Al4P3As (Amm2), on the lattice of Ga4P3As by PBE0 -> calculated minimum direct band gap 2.816 eV
beta-HgS (F-43m), +1% uniaxial strain along [001] by DFT-HSE06 -> calculated minimum direct band gap 0.394 eV, total energy per atom referenced to zero strain 0.690 meV/atom, stress along the uniaxial loading direction (positive for tension) 0.420 GPa; vs lab value: HgS (F-43m): optical gap 0.54 eV (film, absorption edge from transmission and reflection)
LiAgSc2Se3Te (P1) by N12 -> calculated minimum direct band gap 2.000 eV
Mg6ZnO7 (I4/mmm), (110) biaxial strain, ε = +1.6% by DFT-HSE06 -> calculated minimum direct band gap 5.309 eV